{"formula": "Ca₆PbO₈", "sg": "Fm3̄m, #225", "xc": "DFT-HSE06", "theoretical minimum direct band gap [eV]": 3.45, "theoretical E_g (with SOC) [eV]": 3.36, "theoretical min. direct gap (incl. SOC) [eV]": 3.46}
{"formula": "Cr3SeI6Br", "sg": "P3m1", "xc": "DFT-HSE06", "theoretical minimum direct band gap [eV]": 1.65, "theoretical E_g (with SOC) [eV]": 1.14}
{"formula": "WS₂", "sg": "P6̄m2, #187", "xc": "DFT-HSE06", "theoretical minimum direct band gap [eV]": 2.31, "theoretical E_g (with SOC) [eV]": 1.80, "theoretical min. direct gap (incl. SOC) [eV]": 2.01, "observed": "WS2 (P-6m2): optical gap 2.0 eV (film, 1 layer, photoluminescence); WS2 (P63/mmc): smallest direct gap 1.97 eV (spectroscopic ellipsometry)"}
{"formula": "NdSI", "sg": "R3̄m, #166", "xc": "DFT-HSE06", "remark": "4f levels left out", "theoretical minimum direct band gap [eV]": 3.59, "theoretical E_g (with SOC) [eV]": 3.17, "theoretical min. direct gap (incl. SOC) [eV]": 3.48}